First-principles data

optB88-vdW predicts that geikielite (magnesium titanate) has an enthalpy of formation of -3.27 eV per atom. When it is measured, the formation enthalpy is -3.26 eV/atom (298 K, Kubaschewski's thermochemical tables). PBE+D3 gives AlB2-type titanium diboride in P6/mmm an enthalpy of formation of -1.14 eV per atom. As measured, it has a formation enthalpy of -1.119 eV/atom (298 K). vdW-DF2 predicts that Li(H2SeO3)(HSeO3) in Pc has an enthalpy of formation of -1.09 eV per atom. As measured, it has a formation enthalpy of -1371.7 kJ/mol (single crystal, 298.15 K, solution calorimetry). PBE0 predicts that Bi₂CaMg₂ in P3̄m1 has an enthalpy of formation of -0.70 eV per atom.